Calculated properties

compound; space group; system; theory; remark; result; expt.
ZrIrSb; P-42m; -; GGA-PBEsol; -; formation energy from the elements -0.7 eV atom⁻¹; -
strontium orthostannate (Sr₂SnO₄); P4₂/ncm; Re replacing Sr, 1/8 substitution; DFT-LDA; doubtful: the moment doesn't fit the electron count, so bands are partly filled on this k-mesh; "computed maximum bandgap in the neighbourhood of the Fermi energy 1.225 eV; computed gap between the highest occupied and lowest unoccupied levels 0.000 eV"; undoped Sr2SnO4 (Cmce): optical gap 4.6 eV (roughly, at an unstated temperature, by optical absorption)
Sn₂Si₃C₂Ge₃; C2; neutral Ge-on-C antisite, supercell of 30 atoms; HSE; -; "computed maximum bandgap in the neighbourhood of the Fermi energy 0.529 eV; computed gap between the highest occupied and lowest unoccupied levels 0.529 eV"; -
diplatinum silicide (Pt₂Si); P31m; Li replacing Si (9-fold site), 1/9 substitution; SCAN+rVV10; -; density of states N(E) averaged over approximately E_F ± 0.4 eV 0.325 states/eV per atom; -
Ag₂ZrCl₆; R3̄; (0001) face, d_slab = 17.5 Å; TASK; -; computed bandgap 3.3 eV; -
alpha-nickel molybdate; C2/m; Ta replacing Ni (site 1 of 2), 1/4 substitution; r2SCAN+rVV10; -; "net magnetic moment of the simulation cell (spin only) 7 Bohr magnetons; largest on-site spin moment 1.647 Bohr magnetons"; -
delta-chromium metal; -; substitutional Y impurity (12-fold site), 1/32 substitution; r²SCAN; -; "cell parameter a 4.567 Å; average of the 12 shortest interatomic distances from the doping site 2.725 Å; per-atom volume change ΔV/V_0 3.956 %"; -
Au₂CuSn; R3m; Pt replacing Au (10-fold site), 1/16 substitution; r2SCAN+SOC; doubtful: it includes the strain energy of another functional's geometry; ΔE_sub -0.5 eV; -
Y₂ZrAs₃; I4/mmm; (110) face, d_slab = 11.2 Å; r²SCAN; -; density of states N(E) averaged over approximately E_F ± 0.2 eV 0.278 states/eV per atom; -
RhNiCuGa; -; (110) film, film thickness ~8 Å; vdW-DF3-opt1; -; work function Φ 5.1 eV; -
FeCo₅; Cmmm; (010) face, d_slab = 5.3 Å; r²SCAN; -; "mean nearest-neighbour distance 2.483 Å; slab thickness between the outermost nuclei 3.532 Å; minimum atomic pair distance r_min 2.483 Å"; -
TaNbGe; Pnma; As substituting for Ge, 1 in 8; HISS; -; density of states N(E) averaged over approximately E_F ± 0.4 eV 0.293 states/eV per atom; -
CaMg₁₄Hf; P6̄m2; -; HSE; -; density of states N(E) averaged over approximately E_F ± 0.4 eV 0.461 states/eV per atom; -
La3CoGa3Ge2; P-62m; (10-10) surface, 12.4 Å film; HSE; doubtful: it includes the strain energy of another functional's geometry; surface energy σ 1.0 J/m^2; -
Hf₅CrN₆; P2/m; -; PBEsol+DMFT; -; "largest long-lived d-shell local moment in the paramagnetic state 1.972 Bohr magnetons; largest unscreened (instantaneous) d-shell local moment 2.461 Bohr magnetons"; -
In₂AlAs₃; P2₁; Fe replacing Al, 1/4 substitution; r²SCAN; -; "cell parameter a 4.206 Å; lattice constant b 6.908 Å; c-axis length 11.10 Å; average of the 4 shortest interatomic distances from the doping site 2.447 Å; per-atom volume change ΔV/V_0 -0.135 %"; -
Zr₄NbZn₅; P4/mmm; -; r²SCAN; -; density of states N(E) averaged over approximately E_F ± 0.2 eV 0.470 states/eV per atom; -
LaIr₂PdAl₄; R3̄m; -; HSE; -; density of states N(E) averaged over approximately E_F ± 0.2 eV 0.311 states/eV per atom; -
Ca₂Pd₄AgSb₃; P4̄m2; In replacing Pd (site 1 of 3), x_In = 12.5%; HSE; -; density of states N(E) averaged over approximately E_F ± 0.4 eV 0.324 states/eV per atom; -
NaIBr2; P63/mmc; (11-20) surface, 4.6 Å film; r2SCAN+D3(BJ); -; surface energy σ 0.2 J/m^2; -
FrCdI₃; C2/m; -; HISS+SOC; -; computed bandgap 3.9 eV; -
PdNiCu₂; R3̄m; (101̄0) face, d_slab = 6.7 Å; GGA-PBEsol; -; "density of states N(E) averaged over approximately E_F ± 0.2 eV 0.981 states/eV per atom; spin polarization around the Fermi energy -42.73 %; largest on-site spin moment 0.619 Bohr magnetons"; -
IrRh₂NiAl₄; R3̄m; neutral vacant Ir site, 32-atom cell, chemical potentials of the pure elements; r2SCAN-L; doubtful: it includes the strain energy of another functional's geometry; defect formation energy 1.6 eV; -
In₄N₃P; P3m1; neutral vacant N site (site 3 of 3), 32-atom cell, chemical potentials of the pure elements; GGA-PBEsol; -; defect formation energy 1.5 eV; -
Ti₂W₃N₅; P6̄m2; neutral vacant W site (site 1 of 2), 40-atom cell, chemical potentials of the pure elements; SCAN+rVV10; doubtful: it includes the strain energy of another functional's geometry; defect formation energy 2.8 eV; -
ZrNiCuAl; P6̄m2; (112̄0) face, d_slab = 10.3 Å; optPBE-vdW; -; work function Φ 4.5 eV; -
Ru3Ni2Cu; C2; -; GGA-PBEsol; -; density of states N(E) averaged over approximately E_F ± 0.4 eV 1.263 states/eV per atom; -
ZrVS₄; Pc; -; SevenNet-l3i5 (machine-learned potential); doubtful: it relaxed to a cell whose proportions differ from the given one's by over 8%; lowest ω_opt(Γ) (< 0 if imaginary) 85.75 1/cm; -
BaLaS₂F; P4/nmm; (100) face, d_slab = 6.3 Å; r²SCAN; -; "mean nearest-neighbour distance 2.625 Å; slab thickness between the outermost nuclei 4.412 Å; minimum atomic pair distance r_min 2.464 Å"; -
A15 Mo₃Ir; -; Sn replacing Ir, 1/8 substitution; r²SCAN; -; ΔE_sub 0.7 eV; -
Nb₂RuAl₃; -; (10-10) film, roughly 13 angstroms thick, using the ordered phase's crystallographic axes, outermost aluminum atoms replaced by germanium; HSE; -; work function Φ 4.1 eV; -
tritin tetroxide (Sn₃O₄); P2₁/c; Ta replacing Sn (3-fold site), 1/12 substitution; optB86b-vdW; doubtful: differences from other cells or methods may come from unequal k-meshes, smearings or other settings; largest on-site spin moment 0.414 Bohr magnetons; -